First-principles data

Formula & Space group & Case & Method & Remark & Result & experiment \\
\hline
RbCrS₂ & #160 & under biaxial strain of +1% in the (101̄0) plane & revTPSS & - & net moment 0.8 μB/atom & - \\
CaPbSn₂Te₄ & #10 & - & r²SCAN & - & mean distance from the Ca site to its 6 nearest neighbours 3.210 Å & - \\
AuGaSe₂ & #84 & under biaxial strain of +2% in the (110) plane & SCAN0 & - & computed band gap 4.2 eV & - \\
ZnInGaSe₂STe & #1 & - & HSE06 & - & energy of formation -0.7 eV/atom & - \\
SrPd₂Sb & #166 & - & PBEsol & - & elastic constant C13 26.35 GPa; elastic constant C33 77.46 GPa; elastic constant C44 15.11 GPa; Drude plasma energy (mean over directions) 4.849 eV; Drude plasma energy (in the basal plane) 5.830 eV; Drude plasma energy (along c) 1.604 eV & - \\
SrGaN & #129 & - & PBEsol & without LO-TO splitting & top optical phonon 680 cm-1 & - \\
V2GaC & P63/mmc & +3% biaxial strain in the (0001) plane & r2SCAN+SOC & - & volume 12 Å³/atom & - \\
CsRb₂Na₃Bi₂ & #166 & - & HSE06 & - & lowest optical phonon at the zone centre (negative if imaginary) 11.59 cm⁻¹ & - \\
Nb₃Te₂ & #139 & ε_biax = +2% in the (001) plane, all other strains zero & HSE06+D3(BJ) & - & density of states within about 0.2 eV of the Fermi level 0.420 states/eV per atom; mean in-plane stress, positive in tension 6.824 GPa & - \\
Sr₂NiCuSb₂ & #187 & ε_biax = +2.4% in the (0001) plane, all other strains zero & TASK & - & computed band gap 0.0 eV & - \\
SiC & P42/mnm & - & r²SCAN & - & computed band gap 2.4 eV & SiC (phase not stated): band gap = 2.3 eV (298 K, one of two polymorphs) \\
CaRuZn & Imma & - & N12 & - & density of states within about 0.2 eV of the Fermi level 0.617 states/eV per atom & - \\
YPt2Al & R-3m & - & SCAN & - & energy of formation -1.4 eV/atom & - \\
InGa₂AsSb₂ & #156 & - & r²SCAN & without LO-TO splitting & top optical phonon 223 cm-1 & - \\
Zn₇S₃Te₄ & #44 & - & PET-OMat-S (machine-learned potential) & - & shear modulus (Hill average) 25.63 GPa; Young's modulus (Hill average) 65.55 GPa; Poisson's ratio (Hill average) 0.279; longitudinal speed of sound in a polycrystal 4.089 km/s; transverse speed of sound in a polycrystal 2.264 km/s; elastic Debye temperature 256.0 K & - \\
W5Mo & Cmmm & - & HISS & - & volume 16 Å³/atom & - \\
Na₂MgSiTe₄ & #121 & - & PBEsol & - & volume 28 Å³/atom & - \\
LiSr₂AgAs₂ & #187 & at the lattice parameters of LiSr₂AgP₂ & HSEsol & - & computed band gap 1.0 eV & - \\
SrMgCd₂Zn₂ & #164 & - & HSE06 & - & volume 24 Å³/atom & - \\
YNbSn & P4/nmm & - & PBEsol+DMFT & - & computed band gap 0.0 eV & - \\
Ba3TiSn2O9 & P-3m1 & - & r²SCAN & - & density 6.830 g/cm³; mean distance to the nearest neighbour 2.190 Å; lattice constant a 5.777 Å; lattice constant c 7.077 Å; mean distance from the Ti site to its 6 nearest neighbours 1.988 Å & - \\
Ti₂ZnPb & #123 & at the lattice parameters of Ti₂ZnGa & r2SCAN+rVV10 & - & density of states within about 0.2 eV of the Fermi level 0.562 states/eV per atom; mean Fermi velocity 4.526 10⁵ m/s & - \\
NbInO₂ & #166 & at the lattice parameters of VInO₂ & PBEsol & without LO-TO splitting & top optical phonon 547 cm-1 & - \\
CaLaRhPt & #38 & - & r²SCAN & - & shear modulus (Hill average) 26.61 GPa; Young's modulus (Hill average) 71.44 GPa; Poisson's ratio (Hill average) 0.342; longitudinal speed of sound in a polycrystal 3.612 km/s; transverse speed of sound in a polycrystal 1.768 km/s; elastic Debye temperature 207.1 K & - \\
Li₂BaSbP & #107 & - & PBEsol & - & volume 23 Å³/atom & - \\
Nb₂TaRh & #123 & - & PBEsol & - & lowest optical phonon at the zone centre (negative if imaginary) 116.7 cm⁻¹ & - \\
CuSi₂P₃ & #44 & - & PBEsol+D3(BJ) & - & volume 17 Å³/atom & - \\
beta-TaNO & P21/c & - & vdW-DF2 & - & volume 11 Å³/atom & volume = 10.66 Å³/atom (diffraction) \\
LaCo2Ga2B & P4/mmm & - & LDA & - & density of states within about 0.2 eV of the Fermi level 0.690 states/eV per atom; spin polarisation near the Fermi level 7.72 %; largest spin moment on one atom 0.603 μB & - \\
MgSnO₃ & #12 & - & PBEsol & - & lowest optical phonon at the zone centre (negative if imaginary) 84.50 cm⁻¹ & - \\
In2AlBAs4 & Amm2 & on the lattice of In2AlBP4 & HSE06 & - & computed smallest direct gap 0.526 eV & - \\
Ag₂InBSe₄ & #82 & - & PBEsol & - & bulk modulus 66 GPa & - \\